Calculated properties

- trigonal SnO2 in P3221: SevenNet-l3i5 (machine-learned potential) bulk modulus B 15 GPa [measured: SnO2 (P42/mnm): bulk modulus = 212.3 GPa (single crystal, 298 K, ultrasonic pulse superposition)]
- monoclinic TiMo2SnSe8 in C2/m: SevenNet-0 (machine-learned potential) bulk modulus B 36 GPa
- rock-salt MgS in Fm-3m: GGA-PBE bulk modulus B 75 GPa [measured: bulk modulus = 78.9 GPa (powder, high-pressure equation of state)]
- TiPtSi in Pnma, on the lattice of ZrPtSi: PET-MAD-S 1.6 (machine-learned potential) bulk modulus B 132 GPa
- cubic HfSiO4 in F-43m: GGA-PBE bulk modulus B 109 GPa
- CsCl-type RhIn in Pm-3m: GGA-PBEsol bulk modulus B 175 GPa
- Zr5Al2C3 in R-3m: PET-MAD-S 1.6 (machine-learned potential) bulk modulus B 128 GPa
- tetragonal K2BrI in P4/mmm: BLYP bulk modulus B 12 GPa
- ceria (CeO2): GGA-PBE bulk modulus B 172 GPa [measured: bulk modulus = 230 GPa (fluorite)]
- MgCl2 in Pnnm: PET-OMAD-S (machine-learned potential) bulk modulus B 33 GPa
- cubic TiNiSi in F-43m: GGA-PBE bulk modulus B 156 GPa
- rhombohedral MgZnSe2 in R3m: PET-OMAD-S+D3(BJ) (machine-learned potential) bulk modulus B 57 GPa